Simulation summary

Q: What does GGA-PBEsol give for 2H-InCuO2?
A: The bulk modulus is 135 GPa.

Task: estimate the RPBE result for Li8SeO3 (Pm-3m) (remark: doubtful).
Answer: hole mass (harmonic mean over directions) 0.940 m_e

Task: estimate the HSE06@PBE result for ZnCd2S3 (Imm2).
Answer: calculated smallest direct gap 2.321 eV

Task: estimate the GGA-PBEsol result for thortveitite (Sc2Si2O7) (C2/m) (remark: without LO-TO splitting).
Answer: highest zone-center phonon 1136 cm-1

Q: What does GGA-PBEsol give for MoSi2-type Al2Os?
A: The bulk modulus is 201 GPa.

Task: estimate the GGA-PBEsol result for GaAl2P2As (I-4m2).
Answer: transverse speed of sound in a polycrystal 3.645 km/s and elastic Debye temperature 436.5 K

Task: estimate the LAK result for rock-salt ScSe.
Answer: density of states within about 0.4 eV of the Fermi level 0.551 states/eV per atom

Task: estimate the PET-OMAD-S (machine-learned potential) result for zinc-blende AlP (F-43m).
Answer: volume 20 Å³/atom

Q: What does r2SCAN meta-GGA give for body-centered cubic Rb?
A: The electron-phonon coupling constant λ is 0.096 and the electrons' mean free path at 300 K is 54.62 nm.

Q: What does EAM (force field) give for hcp Mg (P63/mmc) (+3% equibiaxial strain in (10-10)) (remark: without LO-TO splitting)?
A: The highest zone-center phonon is 220 cm-1.
Measurements on unstrained Mg (hcp, P63/mmc) find a highest zone-centre phonon of 7.23 THz, or 241 cm⁻¹ (290 K, Γ3+ mode, from force-constant fit to measured phonon data).

Q: What does AM05 give for hexagonal Li3P (under biaxial strain of +2% in the (0001) plane, other dimensions fixed)?
A: The calculated smallest direct gap is 2.055 eV.

Q: What does AM05 give for antifluorite K2Se (Fm-3m)?
A: The electron effective mass is 0.33 m_e.

Q: What does GFN1-xTB (tight binding) give for gamma-CuI (F-43m)?
A: The volume is 30 Å³/atom.
When CuI (F-43m) is measured, the volume is 29.08 Å³/atom (diffraction).

Q: What does r2SCAN meta-GGA give for CuIrMo2 (Pmm2)?
A: The density of states within about 0.2 eV of the Fermi level is 0.662 states/eV per atom, the mean Fermi velocity is 4.122 10⁵ m/s, the Drude plasma energy (mean over directions) is 5.266 eV and the resistivity times mean free path, ρλ (mean over directions) is 8.978 10⁻¹⁶ Ω m².

Task: estimate the GGA-PBEsol result for B3 ZnO (-2% [001] uniaxial strain).
Answer: volume 12 Å³/atom
Experiment gives unstrained ZnO (P63mc) a volume of 11.90 Å³/atom (293 K, diffraction).

Task: estimate the HSE06 hybrid DFT result for AlVNAs (P3m1).
Answer: magnetic moment 0.5 μB/atom